Computed values

La<sub>2</sub>Ni<sub>2</sub>GeSi (P-6m2, #187) by hybrid DFT (HSE06) -> average volume per atom 20.9 Å^3/atom
Cd<sub>2</sub>PdPtH<sub>8</sub> (C2/m, #12) by DFT (r2SCAN) -> average volume per atom 10.0 Å^3/atom
MgYIn<sub>2</sub>O (P4/mmm, #123) by hybrid DFT (HSE06) -> average volume per atom 22.1 Å^3/atom
RuFeP<sub>4</sub> (P2/m, #10) by SevenNet-0 (machine-learned potential) -> average volume per atom 13.8 Å^3/atom
MnP-type NiSi, -1% uniaxial deformation along [100] by hybrid DFT (HSE06) -> average volume per atom 11.8 Å^3/atom; vs experiment: unstrained NiSi (Pnma): volume = 12.09 Å³/atom (diffraction)
Ca<sub>2</sub>Ge<sub>2</sub>Te<sub>3</sub>Se (Pm, #6) by DFT (PBEsol) -> average volume per atom 27.5 Å^3/atom
Ag5Si (P-62m) by DFT (PBEsol) -> average volume per atom 16.2 Å^3/atom
Ba<sub>2</sub>LuAsO<sub>6</sub> (Fm-3m, #225) by mBEEF -> average volume per atom 13.6 Å^3/atom
hexagonal Pd<sub>2</sub>Ge (P-62m, #189), (0001) plane strained biaxially by -3% by HSE12s -> average volume per atom 14.7 Å^3/atom
Y2ScInN4 (P4/mmm) by DFT (r2SCAN) -> average volume per atom 13.5 Å^3/atom
MgZrAg (P6<sub>3</sub>/mmc, #194) by hybrid DFT (HSE06) -> average volume per atom 19.9 Å^3/atom
SnGe (P-3m1, #164), (0001) plane strained biaxially by +0.8% by BEEF-vdW -> average volume per atom 31.4 Å^3/atom
ScTiAg (P4/nmm, #129) by DFT (r2SCAN) -> average volume per atom 19.2 Å^3/atom
Ag<sub>8</sub>CuNi (Cmmm, #65) by DFT (PBEsol) -> average volume per atom 15.5 Å^3/atom
NbPt<sub>2</sub> (Immm, #71) by optB88-vdW -> average volume per atom 16.1 Å^3/atom; vs experiment: volume = 15.60 Å³/atom (diffraction)
Ge<sub>3</sub>Sn (R3m, #160) by DFT (PBEsol) -> average volume per atom 25.8 Å^3/atom
Zr4SnC2As (P-6m2) by SG4 -> average volume per atom 16.8 Å^3/atom
Ta<sub>2</sub>V<sub>3</sub>Mn (R-3m, #166) by DFT (r2SCAN) -> average volume per atom 14.4 Å^3/atom
KNbO3 (P4mm), -4.5% uniaxial strain along [001] by rSCAN -> average volume per atom 12.5 Å^3/atom; vs experiment: unstrained KNbO3 (P4mm): volume = 12.98 Å³/atom (diffraction)
Li<sub>2</sub>PdIn (F-43m, #216) by DFT (PBEsol) -> average volume per atom 15.7 Å^3/atom
Mg<sub>2</sub>Cd<sub>3</sub>ZnO<sub>6</sub> (C2, #5) by PBEsol+D3(BJ)+U -> average volume per atom 16.4 Å^3/atom
K<sub>2</sub>NaRhH<sub>6</sub> (P-3m1, #164) by MACE-MPA-0 (machine-learned potential) -> average volume per atom 16.6 Å^3/atom
Mg<sub>3</sub>ZnO<sub>4</sub> (Cmmm, #65) by DFT (r2SCAN) -> average volume per atom 9.4 Å^3/atom
Ta<sub>5</sub>VCN<sub>2</sub> (P3m1, #156) by SCAN -> average volume per atom 12.9 Å^3/atom
SiGe (Pnnm, #58) by DFT (LDA) -> average volume per atom 20.7 Å^3/atom
Ti<sub>2</sub>AlSiGe (Imm2, #44) by r²SCAN+SOC -> average volume per atom 15.4 Å^3/atom
AgYScAl (F-43m, #216) by OFR2 -> average volume per atom 21.5 Å^3/atom
In<sub>2</sub>ZrF<sub>6</sub> (P-3m1, #164), (0001) plane strained biaxially by -2.4% by r²SCAN+rVV10 -> average volume per atom 17.1 Å^3/atom
hexagonal WC (P-6m2, #187) by MACE-MPA-0 (machine-learned potential) -> average volume per atom 10.2 Å^3/atom; vs experiment: volume = 10.38 Å³/atom (diffraction)
GaAl<sub>2</sub>N<sub>2</sub>P (P2<sub>1</sub>, #4) by N12 -> average volume per atom 12.9 Å^3/atom
In<sub>2</sub>Si<sub>2</sub>S<sub>3</sub>O<sub>3</sub> (P1, #1), -2% uniaxial deformation along [001] by DFT (PBEsol) -> average volume per atom 16.9 Å^3/atom
WPt (Pmma) by hybrid DFT (HSE06) -> average volume per atom 15.1 Å^3/atom